formula, space group, observed, method, remark, result
β-GaS, P63/mmc, volume 21.57 Å³/atom (diffraction), PBE0, -, average volume per atom 24.2 Å^3/atom
alpha-NbO2, I41/a, formation enthalpy -799.3 kJ/mol (298 K), "PET-OMat (a learned potential that was trained on PBE), at its own relaxed structure and not DFT's", -, E_form -2.43 eV per atom
hexagonal BaV6O11, "P63/mmc, hexagonal", -, PBE0, -, calculated E_gap 2.51 eV
1T-PtS2, -, "PtS2 (P-3m1): highest zone-centre phonon 343 cm⁻¹ (film, Raman)", r2SCAN0, without LO-TO splitting, highest phonon wavenumber at q = 0 (without LO–TO splitting) 358 cm⁻¹